Simulation summary

DFT-HSE06 run on TiVO3 in R-3 finished: calculated minimum direct band gap = 1.66 eV
DFT-HSE06 run on Ba2S3 in I4_1md finished: calculated band gap = 2.61 eV
r2SCAN+U run on Mn5O8 in R-3m finished: cell volume per atom = 10.7 A^3/atom; vs expt.: Mn5O8 (C2/m): volume = 10.42 Å³/atom (diffraction)
DFT-HSE06 run on TmScTeS2 in Imm2 (remark: 4f levels left out) finished: calculated minimum direct band gap = 2.48 eV
DD-r2SCANH with spin-orbit coupling run on Ra2SnCl6 in P31m finished: calculated band gap = 5.61 eV
DFT-r2SCAN run on Mg2Cu3Si-type Mn2Co3Ge finished: cell volume per atom = 12.8 A^3/atom
PBEsol+U+V (U and V by linear response) run on CoSiO3 in R-3 finished: highest PBEsol+U+V on-site magnetic moment = 2.57 μB
DFT-r2SCAN run on Li2PtSb in F-43m finished: mass per unit volume = 8.75 g/cc, formation energy ΔEcp relative to the most competing phases = -74 meV atom⁻¹, E_coh = 3.58 eV/atom, D(EF) = 0.30 per eV per atom
DFT-PBE run on MgF2 in Pnma finished: formation energy per atom = -3.47 eV/atom; vs expt.: MgF2 (sellaite, P42/mnm): formation enthalpy = -1102 kJ/mol (298 K)
vdW-DF-cx run on LuIrOSe2 in P-3m1 finished: formation energy per atom = -1.57 eV/atom
DFT-r2SCAN run on ReSeS in F-43m finished: ε∞ (r2SCAN) = 13.47
DFT-r2SCAN run on Li2GeO3 in C2 finished: cell volume per atom = 10.4 A^3/atom; vs expt.: Li2GeO3 (Cmc21): volume = 10.66 Å³/atom (diffraction)
RPBE run on half-Heusler YNiBi, compare: mixture finished: volume V from the Hammer–Hansen–Nørskov functional (RPBE) = 23.48 A^3/atom, E_form (GGA-RPBE) = -0.660 eV/atom
DFT-PBE run on MnNi3Ge in P4/nmm finished: cell volume per atom = 12.2 A^3/atom
DFT-r2SCAN run on Fe6Si2P in P-62m finished: mass per unit volume = 6.89 g/cc, E_coh = 4.79 eV/atom, D(EF) = 0.49 per eV per atom
HSEsol run on AgBr2 in C2/m finished: cell volume per atom = 26.9 A^3/atom